Computed values

MACE-MPA-0 (machine-learned potential) gives MnSnNi6 (P4/mmm) (2 + 2 superlattice) an energy of formation of -0.15 eV per atom.
r2SCAN meta-GGA gives Heusler Co2MnGa (Fm-3m) (remark: doubtful: it includes the strain energy of another functional's geometry) an energy of formation of -0.25 eV per atom. When it is measured, the formation enthalpy is -120 kJ/mol, or -0.312 eV/atom (powder, 298 K, high-temperature direct synthesis calorimetry).